Calculated properties

- CaB2C2 (I4/mcm): HSE06 calculated band gap 1.01 eV
- LiYSe2 (R-3m): HSE06 calculated band gap 2.32 eV
- CoSeCl (Pmmn, No. 59): r2SCAN+rVV10 calculated band gap 0.00 eV
- Cs$_2$B$_4$O$_7$ (Fdd2, No. 43): DD-RSH-CAM with spin-orbit coupling calculated band gap 8.60 eV
- Li$_2$ZrF$_6$ (lithium hexafluorozirconate) (C2/c, No. 15): HSE06 calculated band gap 7.96 eV
- La3Co (P-3m1): r2SCAN+rVV10 calculated band gap 0.00 eV [expt.: La3Co (Pnma): band gap = 0 eV (a metal, no gap)]
- NaAcRh$_4$ (F-43m, No. 216): r²SCAN calculated band gap 0.00 eV
- NaAlP$_2$S$_6$ (Fdd2, No. 43): GW (G0W0 from r2SCAN) calculated band gap 4.53 eV
- Sc$_3$AlO (Pm-3m, No. 221): r²SCAN calculated band gap 0.00 eV
- ordered ZnTe$_{0.5}$S$_{0.5}$ (I-42d, No. 122): HSE06 calculated band gap 2.51 eV [expt.: ZnTe0.5S0.5 (alloy): band gap = 2.36 eV]
- Li$_5$Mg$_2$N$_3$ (R3m, No. 160): HSE06 calculated band gap 2.09 eV
- CuGaSeS (I2$_1$2$_1$2$_1$, No. 24): HSE06 calculated band gap 1.74 eV [expt.: CuGaSeS (I-42d): optical gap = 1.92 eV (absorption)]
- MoP2H (R-3m): HSE06 calculated band gap 1.07 eV
- Mo3P2S2 (R3m): r²SCAN calculated band gap 0.00 eV
- Na9H4F5 (Pmmn): DD-r2SCANH calculated band gap 7.92 eV
- Na2LiVO4 (Pc): HSE06 calculated band gap 5.69 eV
- Ba$_3$Ga$_2$N$_4$ (Pnna, No. 52): HSE06 calculated band gap 2.63 eV
- K2MgSnTe4 (I-42m): HSE06 calculated band gap 1.62 eV
- Ca$_3$(BH$_4$)$_3$As (P-43m, No. 215): HSE06 calculated band gap 2.36 eV
- LiGeBr$_3$ (R3c, No. 161): r2SCAN+rVV10 calculated band gap 3.00 eV
- CsLiThSe$_3$ (Cmcm, No. 63): HSE06 calculated band gap 3.18 eV
- AcGeS (P4/nmm, No. 129): r2SCAN+rVV10 calculated band gap 0.00 eV
- Hf$_2$AuSb$_3$ (P-4m2, No. 115): r²SCAN calculated band gap 0.00 eV
- elpasolite-type (NH$_4$)$_2$NaAlF$_6$: HSE06 calculated band gap 9.07 eV
- LiPtH (P4/mmm, No. 123): r²SCAN calculated band gap 0.00 eV
- ScInF6 (R-3): r²SCAN calculated band gap 6.90 eV
- MgMn$_2$F$_6$ (R-3, No. 148): r2SCAN+U calculated band gap 3.83 eV
- Li$_4$(BH$_4$)Cl$_3$ (P6$_3$cm, No. 185): HSE06 calculated band gap 7.54 eV
- K$_2$S$_2$ (potassium disulfide) (P-62m, No. 189): HSE06 calculated band gap 2.57 eV
- YBO$_3$ (yttrium borate) (R-3c, No. 167): HSE06 calculated band gap 7.05 eV
- Hg$_4$TaCl$_6$ (Pm, No. 6): r2SCAN+rVV10 calculated band gap 0.00 eV
- NaBeF$_3$ (sodium trifluoroberyllate) (P2$_1$2$_1$2$_1$, No. 19): HSE06 calculated band gap 9.63 eV